First-principles data

| Compound | Symmetry | Case | Method | Calculated band gap [eV] | experiment |
|---|---|---|---|---|---|
| Ga2AlN3 | R3, No. 146 | (0001)-plane biaxial strain: +1.2% | HSE06@PBE | 3.52 | Ga2AlN3 (alloy, P63mc): band gap = 4.09 eV (film, photoluminescence peak) |
| SrAgSH | P4/nmm, No. 129 | at the lattice parameters of SrAgSF | HSE06@PBE | 2.32 | - |